At the PBEsol level, Zr₂TiNiSi₄ in Pm, monoclinic shows a bulk modulus of 144 GPa.
According to r²SCAN, CsK₂I₃ in P-3m1, trigonal has a computed lowest direct band-gap energy E_dir of 4.458 eV.
At the PBEsol level, Ta2MoSi in P42/mmc shows an E_form of -0.4 eV per atom.
At the r²SCAN level, ordered Sr₀.₂₅Ca₀.₇₅S in Cmmm, orthorhombic shows a hole conductivity effective mass (directional harmonic mean) of 0.533 m₀.
According to r²SCAN, Sc₄Ga₃N₇ in R3m, rhombohedral (remark: without LO-TO splitting) has a top zone-centre optical mode of 694 cm⁻¹.
According to r²SCAN, V₂MoPd in P4/mmm, tetragonal has an E_form of -0.1 eV per atom.
At the PBEsol level, ScCu₂NiB in P4/mmm, tetragonal (on the lattice of ScIr2NiB) shows an electronic DOS in a window of about ±0.2 eV centered on the Fermi energy of 0.558 states/eV per atom and a maximum atom-resolved spin moment of 0.000 μB.
According to optB88-vdW, kesterite Li₂CuPS₄ has an average electron effective mass of 1.28 m₀.
At the LDA level, Sr₂ZnCdO₂Se₂ in Cm, monoclinic (on the lattice of Sr2ZnCdO2Te2) shows a computed lowest direct band-gap energy E_dir of 1.218 eV.
At the PBEsol level, LaRu in P6₃/mmc, hexagonal shows a bulk modulus of 94 GPa.
According to PBEsol, VCu₃ in Fm-3m, cubic has a lowest zone-centre optic mode frequency (negative when imaginary) of 183.4 cm⁻¹.
At the PET-OMat-S (machine-learned potential) level, CsKCd₂P₂ in P-3m1, trigonal shows a bulk modulus of 27 GPa.
At the r²SCAN-L level, CdO in Fm-3m, cubic (-0.8% uniaxial strain along [001]) shows an electronic DOS in a window of about ±0.2 eV centered on the Fermi energy of 0.168 states/eV per atom, an average band velocity magnitude at EF of 1.994 10⁵ m/s, an energy difference ΔE with respect to the unstrained lattice of 0.406 meV atom⁻¹ and a uniaxial stress (tension positive) of -1.162 GPa.
According to HISS, Rb₂CrH₅ in P4/mmm, tetragonal (remark: not the ground state; doubtful) has an average electron effective mass of 0.81 m₀.
At the PBEsol level, ordered Ga₀.₅Al₀.₅Bi in R3m, rhombohedral shows an E_form of 0.1 eV per atom.
According to r²SCAN, HfGe in Fm-3m, cubic has a cell parameter a of 5.417 angstrom, a ρ of 10.49 g/cc, a mean nearest-neighbour (NN) spacing of 2.708 angstrom and a shortest Hf nearest-neighbor distance of 2.708 angstrom.
According to MS-PBEl, LaSc₂N in R-3m, rhombohedral has an electronic DOS in a window of about ±0.2 eV centered on the Fermi energy of 1.106 states/eV per atom and an average band velocity magnitude at EF of 2.963 10⁵ m/s.
At the r²SCAN+rVV10 level, LaRhGe₃ in I4mm, tetragonal shows a cell volume per atom of 20 Å^3/atom.
At the r²SCAN level, B₂NAs in R3m, rhombohedral (remark: without LO-TO splitting) shows a top zone-centre optical mode of 1093 cm⁻¹.
According to WC, CsAlC₂O₆ in R-3, rhombohedral (remark: doubtful: it includes the strain energy of another functional's geometry) has an E_form of -2.0 eV per atom.
According to PBEsol, MnSi in Pm-3m (remark: without LO-TO splitting) has a top zone-centre optical mode of 361 cm⁻¹. In the lab, MnSi (P213) shows a highest zone-centre phonon of 452 cm⁻¹ (single crystal, 17 K, Raman scattering).
At the rev-vdW-DF2 level, ZrHfSe2Te2 in P2/m shows a computed energy gap of 0.0 eV.
According to HSE06+D3(BJ), Sc₃VO₄Br₄ in Fmm2, orthorhombic (at 3 GPa) has a total magnetic moment per atom of 0.2 Bohr magnetons per atom.
At the mTASK level, BiSbAlS₄Br in Cm, monoclinic (-0.8% biaxial strain in the (001) plane) shows a computed lowest direct band-gap energy E_dir of 2.694 eV.